Task: estimate the PBEsol result for InBr [Cmcm, orthorhombic].
Answer: length of lattice vector a 4.473 Å, unit cell dimension b 12.03 Å, lattice parameter c 4.498 Å, crystallographic density D_x 5.342 g/cc, mean distance to the closest neighbouring atom 2.989 Å and shortest interatomic distance d_min 2.989 Å
Experimentally, it has a = 4.46, b = 12.39, c = 4.73 Å (diffraction, on the paper's own axes) and a density of 4.96 g/cm³ (orthorhombic).

Task: estimate the RPBE result for the (112̄0) face of ordered AlP₀.₅As₀.₅ [R3̄m, rhombohedral] (slab thickness = 12.7 Å).
Answer: work function φ 4.48 eV

Task: estimate the WC result for the (001) surface of Ta3GeSi5 [C2] (19.8 Å film).
Answer: calculated E_gap 0.00 eV

Task: estimate the PBE result for the (110) face of η-AuSn₄ [Ccce, orthorhombic] (slab thickness = 11.6 Å) (remark: doubtful).
Answer: density of states N(E) averaged over approximately E_F ± 0.2 eV 0.466 states/eV per atom

Task: estimate the PBE+D3(BJ) result for TiPd₂Te₄Se₂ [P3m1, trigonal].
Answer: V/N 23.0 Å³ per atom

Task: estimate the PBE result for Ge-IV.
Answer: crystallographic density D_x 5.495 g/cc, mean distance to the closest neighbouring atom 2.478 Å, length of lattice vector a 7.055 Å and average bond length from Ge to its 4 closest atoms 2.523 Å
As measured, it has a density of 5846 kg/m³ (δ, cubic, metastable, decompressed from high pressure) and a = 6.932 Å.

Task: estimate the LDA result for a nanosheet of HfZrSe₂Te₂ [Pm, monoclinic] (2L) (remark: doubtful).
Answer: work function φ 5.11 eV

Task: estimate the PBE result for bismuth on the arsenic site (Bi_As) in wurtzite GaAs [P6₃mc, hexagonal] (-1.2% biaxial strain in the (0001) plane, 1/36 doping).
Answer: calculated E_LUMO − E_HOMO 0.144 eV